Computed values

* NbSi2O6 (C222): SevenNet-l3i5 (machine-learned potential) lowest optical phonon at the zone centre (negative if imaginary) 31.60 cm⁻¹
* Ga4NSb3 (P-4m2): MACE-MPA-0 (machine-learned potential) (remark: doubtful: it relaxed to a cell whose proportions differ from the given one's by over 8%) volume 24 Å³/atom
* CdAl3 (P-6m2): PET-MAD-S 1.6 (machine-learned potential) volume 18 Å³/atom
* Y5Fe8Ni2 (I-4): DFT-PBE volume 16 Å³/atom
* CdPb3SeTe3 (P4/mmm): DFT-PBEsol volume 31 Å³/atom
* TiReS2Se2 (P-6m2), ε_biax = -1.5% in the (0001) plane: PBE+D3(BJ) density of states within about 0.2 eV of the Fermi level 0.783 states/eV per atom, spin polarisation near the Fermi level 28.74 %, energy relative to the unstrained cell 4.197 meV/atom, mean in-plane stress, positive in tension -1.872 GPa
* ScGe2SbS5 (P3m1): rev-vdW-DF2 density 4.069 g/cm³, mean distance to the nearest neighbour 2.628 Å, lattice constant a 3.811 Å, lattice constant c 15.32 Å, mean distance from the S site to its first shell of neighbours 2.707 Å
* Na2ZnSnO4 (C2221): DFT-PBE (remark: doubtful: it includes the strain energy of another functional's geometry) formation energy -1.6 eV/atom
* InGaTe2, sheet: DFT-PBEsol lowest optical phonon at the zone centre (negative if imaginary) 35.94 cm⁻¹
* B2 nickel monoaluminide: DFT (LDA) density of states within about 0.2 eV of the Fermi level 0.394 states/eV per atom, mean Fermi velocity 7.306 10⁵ m/s, Drude plasma energy (mean over directions) 7.425 eV, resistivity times mean free path, ρλ (mean over directions) 7.147 10⁻¹⁶ Ω m²
* ordered AlAs0.5Sb0.5 (R3m): DFT-PBEsol (remark: without LO-TO splitting) highest zone-center phonon frequency 356 cm-1
* YAl7N8 (P4/mmm): MACE-MPA-0 (machine-learned potential) volume 10 Å³/atom
* Li2AuTl (F-43m): DFT-PBEsol density 9.893 g/cm³, mean distance to the nearest neighbour 2.829 Å, lattice constant a 6.533 Å, mean distance from the Tl site to its 8 nearest neighbours 2.829 Å; vs measured: a = 6.549 Å (diffraction)
* Sb2S3 (diantimony trisulfide) (R-3m): revPBE+D3 volume 25 Å³/atom; vs measured: Sb2S3 (Pnma): volume = 24.33 Å³/atom (225 K, diffraction)
* ordered HTa0.5Nb0.5O3 (R-3): DFT (LDA) mean electron effective mass 0.52 m_e
* wurtzite MgTe (P63mc), at 3 GPa: PBE+D3 volume 31 Å³/atom; vs measured: MgTe (P63mc) at ambient pressure: volume = 33.00 Å³/atom (diffraction)
* W2MoN3 (P-6m2): SevenNet-l3i5 (machine-learned potential) elastic constant C44 69.73 GPa, Poisson's ratio (Hill average) 0.380, longitudinal speed of sound in a polycrystal 6.146 km/s, transverse speed of sound in a polycrystal 2.708 km/s, elastic Debye temperature 417.0 K
* SiC (carborundum) (Ama2): PET-MAD-S 1.6 (machine-learned potential) volume 11 Å³/atom; vs measured: SiC (24-layer polytype, R3m): volume = 10.37 Å³/atom (diffraction)
* chalcopyrite zinc tin diphosphide: DFT-HSE06 calculated band gap 1.8 eV; vs measured: band gap = 1.66 eV (298 K, direct)
* AgCo2 (P-3m1): vdW-DF-cx volume 13 Å³/atom
* WMo3SeTe7 (Pm), +1.6% biaxial strain in the (001) plane: r²SCAN+D3(BJ) longest distance from Te to its first shell of neighbours 2.839 Å, strain normal to the (001) plane -2.243 %
* ordered In0.5Al0.5P0.5As0.5 (R3m), ε_biax = -0.5% in the (0001) plane: SevenNet-l3i5 (machine-learned potential) volume 25 Å³/atom
* Pb6SeTe5 (P-3m1), ε_[11-20] = +1%, uniaxial: DFT-PBEsol energy relative to the unstrained cell 0.500 meV/atom, uniaxial stress, positive in tension 0.494 GPa
* ordered InGa0.5Al0.5O3 (R3), ε_biax = -0.8% in the (0001) plane: PBE0@PBE calculated smallest direct gap 4.416 eV